How well do first-principles methods describe C4H7N3O6 (P21/c)?

Volume: calculated: r2SCAN+rVV10 9.51 Å³/atom | measured: 10.06 Å³/atom (100 K, diffraction)